Simulation summary

r²SCAN shifted to the HSE06 gap run on Sc6MoO12 (R-3) finished: refractive index extrapolated to infinite wavelength = 2.20, ε∞ = 4.86, refractive index n (λ = 589 nm) = 2.29, static electronic birefringence = 0.035, double refraction for 589 nm light = 0.033, Vd = 19
r2SCAN run on SrLa2Ir (R-3m) finished: ε′(633 nm) = -5.5, ε″(633 nm) = 6.9
r2SCAN run on Mg2Sn9O13 (C2/m) finished: Bader partial charge averaged over Mg sites = 1.76 e, Bader partial charge averaged over Sn sites = 1.59 e, Bader partial charge averaged over O sites = -1.37 e
r²SCAN+U run on YScCr2O8 (F222) finished: ΔEf = -2.70 eV per atom
r2SCAN run on InTaSe2 (P-6m2) finished: unsigned quadrupole coupling constant (QCC) of Ta = 922 MHz, highest-frequency Ta NQR line = 198 MHz, main component Vzz of the EFG tensor at Se = 2.05 ×10²¹ V/m², ηQ(Se) = 0.00
r2SCAN run on Na2CePrS4 (P2/m) finished: ΔEf = -2.08 eV per atom
r2SCAN run on Na4LiPa3S8 (R-3m) finished: Pa 6d orbital occupancy per atom = 2.4, Pa 5f orbital occupancy per atom = 1.8, mean energy of the filled protactinium 5f states measured from the Fermi level = -1.37 eV, S 3p orbital occupancy per atom = 4.7, mean energy of the filled sulfur 3p states measured from the Fermi level = -3.86 eV
r2SCAN run on CaPd15Bi4 (P4/mmm) finished: Im ε_inter at ħω = 3 eV = 12, Im ε_inter at ħω = 5 eV = 6.9
HSE06 run on wurtzite BAs finished: theoretical smallest direct gap = 2.98 eV, theoretical Eg (with SOC) = 1.71 eV; vs expt.: BAs (cubic (zinc blende), F-43m): band gap 1.82 eV (single crystal, 300 K, UV-visible absorption); BAs (zinc blende, F-43m): smallest direct gap 4.12 eV (300 K, spectroscopic ellipsometry)
r2SCAN run on La3GaCrS7 (P63) finished: La 5d orbital occupancy per atom = 1.7, La 4f orbital occupancy per atom = 0.2, DOS-weighted average of E − E_VBM over occupied La 4f states = -3.02 eV, Ga 4s orbital occupancy per atom = 0.9, DOS-weighted average of E − E_VBM over occupied Ga 4s states = -9.09 eV, Ga 4p orbital occupancy per atom = 1.6
r2SCAN run on TaV2Si6 (C222) finished: volume = 13.2 Å3/atom
r²SCAN+rVV10 run on Rb3AgCu2Cl8 (P-3m1) finished: distance between the nearest copper and chlorine atoms = 2.16 Å, distance between the nearest silver and chlorine atoms = 2.61 Å, distance between the nearest rubidium and chlorine atoms = 3.11 Å